First-principles data

formula, space group, case, experiment, theory, result
magnesium chromite (MgCr2O4), I41/amd, +1% biaxial strain in the (001) plane, "unstrained MgCr2O4 (I41/amd): ordered moment 1.94 μB (for Cr, neutron diffraction)", GGA-PBEsol, directionally averaged hole effective mass (harmonic mean) 2.143 m_e; maximum spin magnetic moment on a single atom 2.700 Bohr magnetons; strain energy Es 1.075 meV per atom; mean in-plane normal stress in the tension-positive convention 1.872 GPa
C5SiN8, I-4, -, -, PET-OMat-S (machine-learned potential), volume 7.6 A^3/atom
cuprous sulfide (Cu2S), Pn-3m, -1.5% biaxial strain in the (001) plane, "Cu2S (γ (chalcocite), P21/c): smallest direct gap 1.83 eV (film, 300 K, transmission and reflection)", B3PW91, calculated Eg^dir 2.638 eV
TiSnO4, Pmn21, -, -, GGA-PBEsol, heat of formation -2.44 eV atom⁻¹